{"formula": "MnRhNiAl", "sg": "Pmmm, no. 47", "xc": "PBEsol+SOC", "electronic DOS in a window of about ±0.2 eV centered on the Fermi energy [states/eV per atom]": 0.394, "maximum site-projected spin moment [μ_B]": 3.474, "maximum absolute local orbital moment [μ_B]": 0.022}
{"formula": "Hf₂NiCu₃AlGa", "sg": "P3m1, no. 156", "case": "+2.25% biaxial strain parallel to (0001)", "xc": "r2SCAN meta-GGA", "remark": "doubtful", "ΔE vs. the undeformed cell [meV atom⁻¹]": 13.66}
{"formula": "Nb₃Co₃Ge₂Si", "sg": "P6̄2m, no. 189", "xc": "mBEEF", "remark": "doubtful: it includes the strain energy of another functional's geometry", "E_form [eV/atom]": -0.49}
{"formula": "ordered Mo₃Sn₀.₅Si₀.₅", "sg": "P4/mmm, no. 123", "xc": "DFT (PBEsol)", "remark": "without LO-TO splitting", "highest phonon wavenumber at q = 0 (without LO–TO splitting) [cm-1]": 304}
{"formula": "Cs₂CdSbH", "sg": "P2₁/m, no. 11", "xc": "HSE06 hybrid DFT", "remark": "doubtful: it includes the strain energy of another functional's geometry", "E_form [eV/atom]": -0.37}
{"formula": "molybdenum diselenide", "sg": "C2/m, no. 12", "case": "pressurized to 0.5 GPa", "xc": "HSE06 hybrid DFT", "calculated bandgap [eV]": 0.00, "expt.": "MoSe2 (2H, P63/mmc) at ambient pressure: band gap 1.08 eV (300 K, photocurrent spectroscopy)"}
{"formula": "GeSn₆C", "sg": "Amm2, no. 38", "xc": "HSE06 hybrid DFT", "electronic DOS in a window of about ±0.2 eV centered on the Fermi energy [states/eV per atom]": 0.142}
{"formula": "C10H7F2N3O", "sg": "P-1", "case": "at 1 GPa", "xc": "r2SCAN+rVV10", "remark": "doubtful", "harmonic average of the effective mass of holes over crystal directions [m0]": 1.953}
{"formula": "LaPdSi2", "sg": "Cmcm", "case": "+0.75% biaxial strain in the (001) plane", "xc": "HSE06 hybrid DFT", "volume per atom [A^3/atom]": 19.6}
{"formula": "BaTiS4", "sg": "C2/c", "xc": "HSE06 hybrid DFT", "E_form [eV/atom]": -1.46}
{"formula": "ScMnSi", "sg": "Pnma, no. 62", "xc": "HSE06 hybrid DFT", "net magnetic moment μ [Bohr magnetons per atom]": 0.00}
{"formula": "Ba₂PtNiS₆", "sg": "Fm3̄m, no. 225", "case": "pressurized to 3 GPa", "xc": "DFT-LDA", "electronic DOS in a window of about ±0.2 eV centered on the Fermi energy [states/eV per atom]": 1.121}
{"formula": "ordered Sc₀.₅In₀.₅N", "sg": "P3m1, no. 156", "case": "-3.6% strain along the [0001] axis, no transverse cell relaxation", "xc": "DFT (PBEsol)", "harmonic average of the effective mass of holes over crystal directions [m0]": 0.410}
{"formula": "Mn2Ga5", "sg": "P4/mbm", "xc": "revTPSS", "net magnetic moment μ [Bohr magnetons per atom]": 0.63, "expt.": "saturation moment per atom 0.3871 μB (magnetisation measurement)"}
{"formula": "manganese ditelluride", "sg": "R3̄m, no. 166", "case": "-2.4% biaxial strain parallel to (0001)", "xc": "HSE06 hybrid DFT", "calculated bandgap [eV]": 0.00}
{"formula": "Au2SiSe3", "sg": "Cc", "xc": "HSE06 hybrid DFT", "calculated minimum direct band gap [eV]": 1.957, "harmonic average of the effective mass of holes over crystal directions [m0]": 0.580}
{"formula": "Cu3AsSe4", "sg": "P-43m", "xc": "HSEsol", "electronic DOS in a window of about ±0.2 eV centered on the Fermi energy [states/eV per atom]": 0.173}
{"formula": "Zr₆Cr", "sg": "R3̄, no. 148", "xc": "PET-OMat-S (machine-learned potential)", "remark": "without LO-TO splitting", "highest phonon wavenumber at q = 0 (without LO–TO splitting) [cm-1]": 180}
{"formula": "V₅CoGe₂", "sg": "P4̄m2, no. 115", "case": "at the lattice parameters of V₅CoSi₂", "xc": "r2SCAN meta-GGA", "calculated bandgap [eV]": 0.00}
{"formula": "NbAg₂", "sg": "Immm, no. 71", "case": "at the lattice parameters of NbPt₂", "xc": "HSE06 hybrid DFT", "electronic DOS in a window of about ±0.2 eV centered on the Fermi energy [states/eV per atom]": 0.430, "mean carrier speed at the Fermi energy [10⁵ m/s]": 4.845, "polycrystalline shear modulus in the Voigt-Reuss-Hill approximation [GPa]": 63.11, "E_Hill [GPa]": 173.0, "Poisson's ratio from the Hill-averaged bulk and shear moduli": 0.371, "polycrystalline longitudinal sound velocity [km/s]": 5.301}
{"formula": "In₂Sb₂B₃N₇", "sg": "Imm2, no. 44", "case": "at the lattice parameters of In₂Al₂B₃N₇", "xc": "DFT (PBEsol)", "electronic DOS in a window of about ±0.4 eV centered on the Fermi energy [states/eV per atom]": 0.100}
{"formula": "Hf₄GaO₈", "sg": "F4̄3m, no. 216", "case": "-0.5% biaxial strain parallel to (001)", "xc": "r2SCAN+SOC", "electronic DOS in a window of about ±0.4 eV centered on the Fermi energy [states/eV per atom]": 0.228, "ΔE vs. the undeformed cell [meV atom⁻¹]": 0.285, "average in-plane stress (tensile positive) [GPa]": -0.574}
{"formula": "BaPbMnO₄", "sg": "I4mm, no. 107", "xc": "PBEsol+DMFT", "highest long-lived on-site d-electron moment in the paramagnetic (PM) phase [μ_B]": 2.928, "largest unscreened (instantaneous) d-shell local moment [μ_B]": 3.129}
{"formula": "Heusler NbCo₂Al", "sg": "Fm3̄m, no. 225", "xc": "HSE06 hybrid DFT", "calculated bandgap [eV]": 0.00}
{"formula": "Ni₂F₅", "sg": "C2/c, no. 15", "xc": "r2SCAN meta-GGA", "net magnetic moment μ [Bohr magnetons per atom]": 0.43}
{"formula": "Hg₃Zn₃S₄Te₂", "sg": "P3m1, no. 156", "xc": "DFT (PBEsol)", "E_form [eV/atom]": -0.34}
{"formula": "FeZn₆", "sg": "Fm3̄m, no. 225", "case": "FM state", "xc": "HSE06 hybrid DFT", "remark": "doubtful: it includes the strain energy of another functional's geometry", "E_form [eV/atom]": 0.09}
{"formula": "Ba2HgMoO6", "sg": "Fm-3m", "xc": "r2SCAN+rVV10", "E_form [eV/atom]": -2.34}
{"formula": "Ti₂CoAl", "sg": "I4/mmm, no. 139", "xc": "DFT (PBEsol)", "calculated bandgap [eV]": 0.00}
{"formula": "NiCuAl₂", "sg": "P4/mmm, no. 123", "case": "+1% biaxial strain parallel to (001)", "xc": "TM", "calculated bandgap [eV]": 0.00}
{"formula": "ordered GaAs₀.₈₇₅Sb₀.₁₂₅", "sg": "I4̄2m, no. 121", "xc": "SOGGA", "E_form [eV/atom]": -0.24}
{"formula": "BaMn₂PSb", "sg": "I4mm, no. 107", "case": "non-spin-polarized", "xc": "r2SCAN meta-GGA", "electronic DOS in a window of about ±0.4 eV centered on the Fermi energy [states/eV per atom]": 1.046}